Simulation summary

At the GGA-PBEsol level, Li2GaAlSe2S2 in C2 shows a calculated bandgap energy of 2.05 eV.
At the r²SCAN+D3(BJ)-ATM level, the yttrium gallium aluminum nitride YGaAl2N4 in Pmm2 (remark: without LO-TO splitting) shows a highest phonon wavenumber at q = 0 (without LO–TO splitting) of 728 cm⁻¹.
At the r²SCAN level, GaAl3As3Sb in P3m1 shows an orientationally averaged effective hole mass (harmonic average) of 0.262 m_0.
According to r²SCAN, vacancy-ordered double perovskite Cl6Rb2Sn in Fm-3m (uniaxial [001] strain of -1%) (remark: without LO-TO splitting) has a highest phonon wavenumber at q = 0 (without LO–TO splitting) of 309 cm⁻¹. As measured, Cl6Rb2Sn (Fm-3m) has a highest zone-centre phonon of 318 cm⁻¹ (at room temperature, by Raman spectroscopy, on small crystals).
At the r²SCAN level, the ruthenium nickel silicide RuNi3Si8 in Pm-3m (+0.8% isotropic strain within the (001) plane) shows a bulk resistivity at room temperature of 15.3 μΩ cm.
At the r²SCAN+D3(BJ)-ATM level, Ba2Cu2SSeTe in Cm (-1% isotropic strain within the (001) plane) shows a strain-induced change in total energy of 1.244 meV per atom and a half-trace of the in-plane stress tensor (compression negative) of -0.788 GPa.
According to r²SCAN, Ti4Zn in I4/mmm (+2.4% biaxial strain in the (100) plane) has a D(E) averaged from about 0.2 eV below to about 0.2 eV above EF of 1.167 states/eV per atom, a strain-induced change in total energy of 12.07 meV per atom and a half-trace of the in-plane stress tensor (compression negative) of 4.791 GPa.
According to r²SCAN, the magnesium gallium tin nitride MgGa2SnN4 in Pmm2 has a formation enthalpy of -0.49 eV atom⁻¹.
According to r²SCANh, GdSiO in C2/m (-2% uniaxial strain along [11-20]) has a V/N of 17.6 Å3/atom.
At the PET-OMat-S (machine-learned potential) level, Sc4HfTiIr6 intermetallic in C2/m (+1% isotropic strain within the (100) plane) shows a strain-induced change in total energy of 2.837 meV per atom and a half-trace of the in-plane stress tensor (compression negative) of 2.669 GPa.
At the r²SCAN level, Y2PdAg intermetallic in Fm-3m shows a V/N of 22.6 Å3/atom.
According to AM05, the copper chromium aluminum oxide Cu2CrAlO4 in C2/m (remark: doubtful: it includes the strain energy of another functional's geometry) has a formation enthalpy of -1.75 eV atom⁻¹.
At the PET-OMat-S (machine-learned potential) level, MgScZn4 intermetallic in Pmmm (remark: without LO-TO splitting) shows a highest phonon wavenumber at q = 0 (without LO–TO splitting) of 230 cm⁻¹.
According to r²SCAN, the molybdenum germanide MoGe2 in Fddd has a D(E) averaged from about 0.2 eV below to about 0.2 eV above EF of 0.114 states/eV per atom.
At the LAK level, Ga3InP2Sb2 in Pm shows a D(E) averaged from about 0.2 eV below to about 0.2 eV above EF of 0.014 states/eV per atom.
At the PET-OMat-S (machine-learned potential) level, Ti2NiAl3 intermetallic in P3m1 shows a softest optical mode frequency at q = 0 (negative if unstable) of 69.65 cm⁻¹.
At the GGA-PBEsol level, the titanium tungsten niobium carbide TiW2Nb3C3 in R3 shows a bulk resistivity at room temperature of 24.2 μΩ cm.
According to GGA-PBEsol, GaPS2Se2 in C2 has an orientationally averaged effective hole mass (harmonic average) of 0.622 m_0, a Voigt–Reuss–Hill shear modulus of 15.28 GPa, an aggregate Young's modulus Y (VRH) of 37.38 GPa, an isotropic Poisson ratio (VRH) of 0.223 and a longitudinal wave velocity of the polycrystalline aggregate of 3.378 km/s.
At the HSE12 level, the lead phosphide PbP in P-3m1 shows a calculated bandgap energy of 0.00 eV.
At the GGA-PBEsol level, Al5P2Sb3 in R3m (remark: doubtful) shows a κL along the c axis at room temperature of 14.24 W/mK.
At the LDA (VWN) level, PtTe in R-3m (+0.8% biaxial strain in the (0001) plane) shows a D(E) averaged from about 0.2 eV below to about 0.2 eV above EF of 0.474 states/eV per atom and an average Fermi velocity of 7.857 10⁵ m/s.
At the HSE level, the gold vanadium selenide Au3VSe4 in P-43m (+1.5% isotropic strain within the (110) plane) shows a calculated lowest direct bandgap of 1.505 eV, a strain-induced change in total energy of 2.077 meV per atom and a half-trace of the in-plane stress tensor (compression negative) of 0.791 GPa.
According to r²SCAN, ordered LaSb0.5As0.5 in R-3m has a formation enthalpy of -1.68 eV atom⁻¹.
At the DFT-LDA level, C2HgN2S2 in C2/m (remark: without LO-TO splitting) shows a highest phonon wavenumber at q = 0 (without LO–TO splitting) of 2106 cm⁻¹. Experimentally, it has a highest zone-centre phonon of 2112 cm⁻¹ (Raman spectroscopy).
At the GGA-PBEsol level, Mg3Hf5ZrN3 in Cm shows a mean bond length at the Zr site for 3-fold coordination of 2.260 angstrom and a mean bond length at the Hf site for 3-fold coordination of 2.218 angstrom.
At the r²SCAN level, the lanthanum indium bismuth telluride LaIn2BiTe4 in P2/m (+3.6% isotropic strain within the (001) plane) shows a lattice parameter a of 8.260 angstrom, a b-axis length of 4.756 angstrom, a lattice constant c of 7.993 angstrom, a volumetric mass density of 6.124 g/cm3, a mean NN distance of 3.279 angstrom and a minimum distance from Te to its nearest neighbors of 3.229 angstrom.
At the AM05 level, Bi3SbTl4 in P-43m shows a V/N of 40.6 Å3/atom.
According to r²SCAN, ScAl3Ga2N6 in P3m1 has a calculated lowest direct bandgap of 3.505 eV.
At the GGA-PBEsol level, tetragonal N3Nb4 shows a formation enthalpy of -1.17 eV atom⁻¹.
According to CHGNet 0.3.0 (machine-learned potential), ordered Sc0.5Al0.5N in R3m (-3% isotropic strain within the (11-20) plane) has a strain-induced change in total energy of 14.81 meV per atom and a half-trace of the in-plane stress tensor (compression negative) of -5.882 GPa.
According to r²SCAN, CdGeO5Zr in C2/c has a V/N of 14.2 Å3/atom.
At the r²SCAN level, Cd2Hg2SeTe3 in Fmm2 shows a volumetric mass density of 6.692 g/cm3, a mean NN distance of 2.743 angstrom, a lattice parameter a of 9.144 angstrom, a b-axis length of 9.159 angstrom, a lattice constant c of 12.89 angstrom and an average nearest-neighbor distance at the 4-coordinate Hg site of 2.806 angstrom.